First-principles data

DFT-LDA run on NbFeCoSi [F-43m] finished: magnetic moment = 0.5 μ_B/atom
r2SCAN meta-GGA run on C54 TiSi₂, (001)-oriented surface, film 8.5 angstroms in thickness finished: work function = 3.7 eV [expt.: TiSi2 (Fddd): work function = 4 eV]
PBE+D3(BJ) run on ZnHgTe2 [R3m], (11-20) surface, 4.5 Å film finished: ionization potential (IP) = 5.2 eV
PBE+D3(BJ) run on tsumoite (BiTe), substitutional S on the Te site (site 2 of 3), site fraction 1/18 (remark: doubtful) finished: substitution energy = -0.1 eV
DFT-LDA run on TaP [P-6m2], (11-20)-oriented surface, film 6.6 angstroms in thickness (remark: doubtful: it includes the strain energy of another functional's geometry) finished: surface energy = 2.9 J m⁻²
DFT (PBEsol) run on ScV₃NiN₅ [Amm2] finished: mean Ni–neighbor distance (3 nearest neighbors) = 1.760 angstrom
PBE0@PBE run on Zn₃S₂Se [Imm2], (100)-oriented surface, film 5.8 angstroms in thickness finished: theoretical direct band gap = 4.188 eV
SevenNet-0 (machine-learned potential) run on HfWN₂ [P-3m1] finished: cell volume per atom = 11 Å³ per atom
vdW-DF-C09 run on La2Ru6InSi3 [Pmm2], Sr substituting for La (next to 2 In, 2 La, 12 Ru and 4 Si), 1 in 4 finished: density of states N(E) averaged over approximately EF ± 0.4 eV = 0.816 states/eV per atom
r2SCAN meta-GGA run on InGaNAs [P3m1] finished: theoretical band gap Eg = 0.0 eV
HSE06@PBE run on NbNO [I4₁md], (100)-oriented surface, film 3.9 angstroms in thickness finished: theoretical direct band gap = 3.367 eV [expt.: NbNO (P21/c): band gap = 2.3 eV (film, 40 nm, (100) face, absorption edge from transmittance and reflectance)]
DFT (PBEsol) run on Fe₂Co₂PtNi [Amm2], (010)-oriented surface, film 3.6 angstroms in thickness finished: magnetic moment = 1.8 μ_B/atom
r2SCAN meta-GGA run on LuNbO₄ [P2/c], neutral O vacancy defect (4-fold site), simulation box of 24 atoms finished: theoretical maximum bandgap in the neighbourhood of the Fermi energy = 2.315 eV, theoretical energy gap between occupied and unoccupied states = 1.165 eV
EAM (force field) run on AgCuAl [C2/m] (remark: doubtful: it relaxed to a cell whose proportions differ from the given one's by over 8%) finished: lowest optical phonon frequency at Γ (imaginary shown as negative) = 71.54 cm^-1
HSE06@PBE run on wurtzite AlP [P63mc], (11-20) surface, 9.7 Å film finished: ionization potential (IP) = 6.3 eV
DFT-LDA run on ZnSb₂ [Pa-3], (001)-oriented surface, film 16.4 angstroms in thickness finished: mean NN distance = 2.662 angstrom, extent of the slab's atomic coordinates along the surface normal = 15.04 angstrom, minimum interatomic distance = 2.622 angstrom